Calculated properties

## TaTiCo$_2$Pt$_2$Al$_2$ in Pmm2, no. 25, 1:1 superlattice
DFT-r2SCAN results
V/N: 14.0 Å³ per atom

## CrCoCuIn in P4/mmm, 2 + 2 superlattice
PET-OMat-S (machine-learned potential) results
V/N: 14.1 Å³ per atom

## Co$_3$Ni in C2/m, no. 12
EAM (force field) results
V/N: 11.1 Å³ per atom

## W2B in Pbcn
DFT-PBEsol results
V/N: 12.9 Å³ per atom
experiment: W2B (I4/mcm): volume 12.26 Å³/atom (diffraction)

## Ti5V in P-62m
SevenNet-0 (machine-learned potential) results
V/N: 16.8 Å³ per atom

## MoWIrCo in P4/mmm, no. 123, 2:2 superlattice
PET-OMat-S (machine-learned potential) results
V/N: 14.1 Å³ per atom

## Mn$_2$CoGa in F-43m, no. 216
DFT-r2SCAN results
remark: doubtful: the run may have ended in a false, metastable or unconverged electronic or spin state
V/N: 12.8 Å³ per atom

## AgAuAl$_2$S$_4$ in P3m1, no. 156, 2:2 superlattice
DFT-HSE06 results
V/N: 18.3 Å³ per atom

## MoWPt$_2$Pd$_2$ in Pmm2, no. 25, 2:2 superlattice
MACE-MPA-0 (machine-learned potential) results
V/N: 15.3 Å³ per atom

## CoNi in P4/nmm
DFT-r2SCAN results
V/N: 10.6 Å³ per atom

## In$_4$SbAs$_2$P in Cm, no. 8, 1:1 superlattice
LAK results
V/N: 30.9 Å³ per atom

## ordered Pd$_2$Te$_{0.5}$S$_{0.5}$ in P-3m1, no. 164, 2:2 superlattice
PET-MAD-S 1.6 (machine-learned potential) results
V/N: 17.8 Å³ per atom

## ditantalum silicide (Ta$_2$Si) in I4/mcm, no. 140
DFT-PBEsol results
V/N: 15.8 Å³ per atom

## ordered Zr$_{0.5}$Ti$_{0.5}$S in Pmma, no. 51, 1:1 superlattice
PET-MAD-S 1.6 (machine-learned potential) results
V/N: 16.5 Å³ per atom

## BaSrCd$_2$Sb$_4$ in P4/nmm, no. 129, 2:2 superlattice
DFT-r2SCAN results
V/N: 31.2 Å³ per atom

## AlYAg$_2$ in Fm-3m, no. 225
PET-OMat-S (machine-learned potential) results
V/N: 20.0 Å³ per atom

## ordered Pd$_2$Ge$_{0.5}$Si$_{0.5}$ in P4/mmm, no. 123
DFT-PBEsol results
V/N: 15.6 Å³ per atom

## IrGaSi in P2/m, no. 10, 1:1 superlattice
DFT-PBEsol results
V/N: 14.8 Å³ per atom

## La$_2$VWN$_4$ in P4/mmm, no. 123, 1:1 superlattice
HISS results
V/N: 13.7 Å³ per atom

## Sc$_2$HfTl in P4/mmm, no. 123
PET-OMat-S (machine-learned potential) results
V/N: 23.3 Å³ per atom

## Hf$_2$CoIrNi$_2$Si$_6$ in R3m, no. 160, 1:1 superlattice
DFT-r2SCAN results
V/N: 15.0 Å³ per atom

## TlSb2 in P6/mmm
DFT-PBEsol results
V/N: 27.7 Å³ per atom

## Ca$_2$LiCdGa$_6$ in P-4m2, no. 115, 1:1 superlattice
DFT-r2SCAN results
V/N: 20.1 Å³ per atom

## Hf$_2$Ti$_2$PdCu in Cmm2, no. 35, 2:2 superlattice
DFT-PBEsol results
V/N: 17.0 Å³ per atom

## CsKCAs$_2$ in C2/m, no. 12, 2:2 superlattice
r2SCAN+D3(BJ) results
V/N: 35.5 Å³ per atom

## ordered Mo$_{0.5}$W$_{0.5}$Cr$_2$ in F-43m, no. 216, 1:1 superlattice
PET-MAD-S 1.6 (machine-learned potential) results
V/N: 12.8 Å³ per atom

## NiPdB in P4/nbm, 2 + 2 superlattice
SOGGA11 results
V/N: 10.8 Å³ per atom

## TaNbS4 in R3m, 1 + 1 superlattice
DFT (LDA) results
V/N: 17.8 Å³ per atom

## HfNi$_2$Si$_2$ in I4/mmm, no. 139
DFT-r2SCAN results
V/N: 13.3 Å³ per atom

## thallium fluoride (TlF) in Cmcm, no. 63
r2SCAN+rVV10 results
V/N: 21.7 Å³ per atom
experiment: TlF (Pma2): volume 21.63 Å³/atom (diffraction)

## Ta$_4$ReWMnCr in Pmm2, no. 25, 1:1 superlattice
DFT-PBEsol results
V/N: 15.3 Å³ per atom

## TiSe in P-6m2
TM results
V/N: 16.8 Å³ per atom
experiment: TiSe (P63/mmc): volume 17.06 Å³/atom (diffraction)